A neutral Zn-on-Mg antisite defect in MgZn5S5Te in P3m1 (48-atom simulation cell, with respect to the elemental phases) was studied in TM (remark: doubtful: it includes the strain energy of another functional's geometry), where its energy of formation equals 1.39 eV.

Within HSE06, a (10-10)-oriented surface of Ti-Al compound TiAl2 in P63/mmc (film 8.8 angstroms in thickness) (remark: doubtful: it includes the strain energy of another functional's geometry) is found to have a surface energy γ of 1.66 J m⁻².

CaYSe2F in P4/nmm was studied in BEEF-vdW (remark: doubtful: it includes the strain energy of another functional's geometry), where its ΔH_f equals -2.51 eV/atom.

Within PBEsol, a (100)-oriented surface of CaMnOS in Cmc21 (film 7.5 angstroms in thickness) (remark: not the ground state; doubtful: the cells may differ in a second way, such as a distortion that only some of them made, so their differences needn't come from the stated change) is found to have a surface energy γ of 0.69 J m⁻².

Within PBEsol, Ga substituting for Ge in TaMn2Ge in P4/mmm (25% Ga) is found to have a DOS within ~0.4 eV of E_F of 0.785 states/eV per atom, a spin polarization near E_F of -54.97 %, a total spin magnetic moment of the cell of 4.842 μ_B and a maximum local spin moment of 0.717 μ_B.

A neutral As-on-Pt antisite defect (next to 1 As) in Ba2Pt8As (barium platinum arsenide) in Cm (33-atom simulation cell, with respect to the elemental phases) was studied in HSE06 (remark: doubtful: it includes the strain energy of another functional's geometry), where its energy of formation equals 0.01 eV.

A (10-10)-oriented surface of InGeO3 in P-31m (film 13.9 angstroms in thickness) was studied in r2SCAN, where its surface energy γ equals 1.15 J m⁻².

A neutral Si-on-Se antisite defect in a sheet of Si2Se (calculated in a cell of 24 atoms) was studied in HSE12s, where its calculated maximum gap around the Fermi energy equals 0.914 eV and its calculated energy gap between occupied and unoccupied states equals 0.914 eV.

A (101)-oriented surface of Fe-Zn compound FeZn in P4/mmm (film 10.5 angstroms in thickness) was studied in HSE06 (remark: doubtful: the cells may be in different spin or electronic states, so their differences needn't come from the stated change), where its DOS within ~0.2 eV of E_F equals 0.323 states/eV per atom, its spin polarization near E_F equals -18.70 % and its maximum local spin moment equals 3.055 μ_B.

Re replacing Sn in scrutinyite-type tin dioxide (sublattice concentration 1/8) was studied in r2SCAN (remark: doubtful: differences from other cells or methods may come from unequal k-meshes, smearings or other settings), where its maximum local spin moment equals 1.743 μ_B.

Within PBEsol, the (11-20) surface of Ga5P2Sb3 in R3m (6.2 Å film) is found to have an electron affinity (EA) of 4.79 eV.

C substituting for O (site 2 of 4) in CaGa4O7 in C2/c (7.14% C) was studied in r2SCAN, where its total spin magnetic moment of the cell equals 2 μ_B.

Within SevenNet-0 (machine-learned potential), Zr substituting for U in UIr2 in Fd-3m (1 in 8) is found to have a substitution energy E_sub of -0.59 eV.

CaTl2I4 in C2/m was studied in PBEsol, where its a-axis lattice constant equals 14.66 Å, its lattice constant b equals 4.608 Å, its cell length c equals 9.396 Å, its density equals 5.688 g cm⁻³, its average nearest-neighbor distance equals 3.172 Å and its angle β between the conventional lattice vectors a and c equals 118.4 degrees.

Measurements on undoped Sr3Ti2O7 (I4/mmm) find a band gap of 3.44 eV (powder, 295 K, diffuse reflectance). Sn replacing Ti in n = 2 Ruddlesden–Popper Sr3Ti2O7 (sublattice concentration 1/8) was studied in DD-r2SCANH, where its calculated maximum gap around the Fermi energy equals 4.107 eV and its calculated energy gap between occupied and unoccupied states equals 4.107 eV.

Within HSE06, a (110)-oriented film of Ta-Ag compound Ta3Ag2 (thickness ≈ 7 Å, Cd substituted for the outermost Ag) is found to have a work function φ of 4.60 eV.

Within MACE-MPA-0 (machine-learned potential), a neutral Co vacancy in Hf-Co-Ni compound HfCoNi4 in F-43m (24-atom simulation cell, with respect to the elemental phases) is found to have an energy of formation of 1.20 eV.

ScCr2Te4 (scandium chromium telluride) in C2/m was studied in PBEsol+SOC, where its DOS within ~0.2 eV of E_F equals 0.543 states/eV per atom, its maximum local spin moment equals 3.177 μ_B and its largest orbital moment magnitude on any atom equals 0.026 μ_B.

Ti replacing Hf (site 1 of 2) in Hf4NbC5 (hafnium niobium carbide) in C2/m (sublattice concentration 1/12) was studied in r2SCAN, where its a-axis lattice constant equals 5.617 Å, its lattice constant b equals 3.243 Å, its cell length c equals 13.39 Å, its average of the 6 shortest interatomic distances from the doping site equals 2.264 Å and its ΔV_atom/V_atom equals -1.166 %.

Within PBEsol, the Mo-Co-Rh-Cu compound Mo2CoRh3Cu2 in C222 (remark: doubtful: it relaxed to a cell whose proportions differ from the given one's by over 8%) is found to have a longitudinal sound speed in the polycrystalline material of 6.122 km/s, a transverse acoustic velocity v_T in polycrystalline form of 3.133 km/s and an elastic-constant Debye temperature T_D of 444.7 K.

Within HSE06, a (110)-oriented surface of Fe-Pd-Au compound Fe2Pd3Au in P4/mmm (film 3.9 angstroms in thickness) (remark: doubtful: it includes the strain energy of another functional's geometry) is found to have a surface energy γ of 1.41 J m⁻².

Na substituting for Li in Li2NbVSe4 in P-6m2 (1 in 8) was studied in PBEsol, where its substitution energy E_sub equals 0.55 eV.

A 2D sheet of Hf3S2SeTe3 in P31m (N = 3 layers) was studied in rVV10, where its cleaving energy equals 0.40 J m⁻².

Within r2SCAN+D3(BJ)-ATM, Hf replacing Sc (3-fold site) in Sc3C2Sb in P63/mmc (sublattice concentration 1/18) (remark: doubtful: the cells may differ in a second way, such as a distortion that only some of them made, so their differences needn't come from the stated change) is found to have a DOS within ~0.4 eV of E_F of 0.373 states/eV per atom.

A (001)-oriented film of Sc-Ti-Ir compound ScTiIr (around 8 Å in thickness, indices relative to the ordered structure's axes, outermost Sc exchanged for La) was studied in HSEsol, where its calculated E_gap equals 0.00 eV.

Within r2SCAN+D3(BJ)-ATM, Sb substituting for Se (site 1 of 2) in a sheet of Zr3S2Se4 (1 in 12) (remark: doubtful) is found to have a work function φ of 5.77 eV.

Zn replacing Si in Sc5Si2Bi in Fmmm (sublattice concentration 1/8) was studied in r2SCAN, where its DOS within ~0.4 eV of E_F equals 1.040 states/eV per atom.

A (11-20)-oriented surface of SrPdP (strontium palladium phosphide) in P-6m2 (film 8.2 angstroms in thickness) was studied in MS-PBEl (remark: doubtful: it includes the strain energy of another functional's geometry), where its surface energy γ equals 0.99 J m⁻².

Within HSE06, the Nb-Co-Al compound NbCo6Al5 in Cmmm (remark: doubtful: it includes the strain energy of another functional's geometry) is found to have a ΔH_f of -0.45 eV/atom.

Within LDA, a neutral H interstitial defect in MoNiB2 (molybdenum nickel boride) in P21/m (32-atom simulation cell, with respect to the elemental phases) (remark: doubtful: it includes the strain energy of another functional's geometry) is found to have an energy of formation of 0.53 eV.

Within PBEsol, Ru3Co5Si8 (ruthenium cobalt silicide) in R3 is found to have a DOS within ~0.4 eV of E_F of 0.604 states/eV per atom, a spin polarization near E_F of -4.24 % and a maximum local spin moment of 0.214 μ_B.

Zn replacing Al in Ti-Al compound Ti4Al3 in Cmmm (sublattice concentration 1/12) was studied in HSE06, where its DOS within ~0.4 eV of E_F equals 0.463 states/eV per atom.